GFN1-xTB (tight binding) run on ordered W0.5Mo0.5S2 (space group #51) (remark: doubtful: it relaxed to a cell whose proportions differ from the given one's by over 8%) finished: computed band gap = 1.48 eV; vs experiment: W0.5Mo0.5S2 (alloy, P63/mmc): band gap 1.4 eV (photoluminescence at ambient conditions)